Calculated properties

r2SCAN meta-GGA gives ZrHfSc2N4 in P4/mmm (superlattice with a 2 + 2 repeat) a volume of 11.6 Å³ per atom.

PET-OMat-S (machine-learned potential) predicts that Mo5Nb in C2/m has a volume of 16.2 Å³ per atom.

MACE-MPA-0 (machine-learned potential) gives Al5Ru6Ge in Cmmm a volume of 13.7 Å³ per atom.

r2SCAN meta-GGA predicts that ZrHfO4 in P21 (superlattice with a 2 + 2 repeat) has a volume of 11.3 Å³ per atom.

DFT (PBEsol) gives B2AsP in Pmc21 a volume of 12.5 Å³ per atom.

HSE06 hybrid DFT predicts that SrCaO2 in R-3m (2 + 2 superlattice) has a volume of 15.5 Å³ per atom.

SevenNet-0 (machine-learned potential) predicts that Ca2PN3 in Cmc21 has a volume of 14.0 Å³ per atom.

HSE06 hybrid DFT predicts that Ba2Ca4SeTe5 in C2/m has a volume of 35.1 Å³ per atom.

When Ag2CaGe2 (I4/mmm) is measured, the volume is 20.49 Å³/atom (diffraction). DFT (PBEsol) gives Ag2CaGe2 in I4/mmm a volume of 19.8 Å³ per atom.

MACE-MPA-0 (machine-learned potential) predicts that Co2ZrLaSi2 in P-3m1 has a volume of 18.0 Å³ per atom.

MACE-MPA-0 (machine-learned potential) gives BiGd4SbO4 in Pmmn (superlattice with a 2 + 2 repeat) a volume of 20.7 Å³ per atom.

Experimentally, HfB2 (P6/mmm) has a volume of 9.90 Å³/atom (diffraction). PET-OMat-S (machine-learned potential) gives AlB2-type HfB2 in P6/mmm a volume of 10.0 Å³ per atom.

r2SCAN meta-GGA gives TaTi in Pmmn a volume of 17.6 Å³ per atom.

DFT (PBEsol) predicts that InPdV2Nb2 in Cmm2 (superlattice with a 2 + 2 repeat) has a volume of 15.9 Å³ per atom.

PET-OMat-S (machine-learned potential) predicts that Co2PtNi3 in P3m1 has a volume of 11.9 Å³ per atom.

r2SCAN meta-GGA predicts that Ti2ZrHfN4 in P2/m has a volume of 10.7 Å³ per atom.

r2SCAN meta-GGA predicts that VNbC2 in Pmmn (superlattice with a 4 + 4 repeat) has a volume of 10.1 Å³ per atom.

GAM predicts that Al2CoTi2 in I4mm has a volume of 14.4 Å³ per atom.

DFT (PBEsol) gives W2Nb2C3 in C2/m a volume of 11.7 Å³ per atom.

rVV10 predicts that RuBC in Pmm2 (1 + 1 superlattice) has a volume of 9.3 Å³ per atom.

DFT (PBEsol) predicts that MgHgS2 in I-42d has a volume of 23.9 Å³ per atom.

r2SCAN meta-GGA gives Pd3S in Cmcm a volume of 15.8 Å³ per atom.

TM gives Al2Cr5Mo in P-4m2 a volume of 12.4 Å³ per atom.

PET-OMAD-S (machine-learned potential) predicts that GaAlMgSe4 in P222 (superlattice with a 1 + 1 repeat) has a volume of 24.8 Å³ per atom.

DFT (PBEsol) gives RuIrO4 in P21/c (superlattice with a 1 + 1 repeat) a volume of 9.5 Å³ per atom.

SG4 gives MgAs2 in I4122 a volume of 23.4 Å³ per atom.

MACE-MPA-0+D3(BJ) (machine-learned potential) predicts that ZnMgSe2 in Cmmm (superlattice with a 1 + 1 repeat) has a volume of 25.6 Å³ per atom.

DFT (PBEsol) predicts that Ag4SbBi in F-43m has a volume of 20.4 Å³ per atom.

Experimentally, Cr2B (I4/mcm) has a volume of 9.67 Å³/atom (diffraction). HSE06 hybrid DFT predicts that Cr2B in I4/mcm has a volume of 9.1 Å³ per atom.

DFT (PBEsol) predicts that SnIr2Ge in P-3m1 (superlattice with a 4 + 4 repeat) has a volume of 17.7 Å³ per atom.

MACE-MPA-0 (machine-learned potential) gives RhCoCr6 in P-4m2 (superlattice with a 2 + 2 repeat) a volume of 12.0 Å³ per atom.

r2SCAN meta-GGA gives AuAg in Pmma (superlattice with a 3 + 3 repeat) a volume of 17.5 Å³ per atom.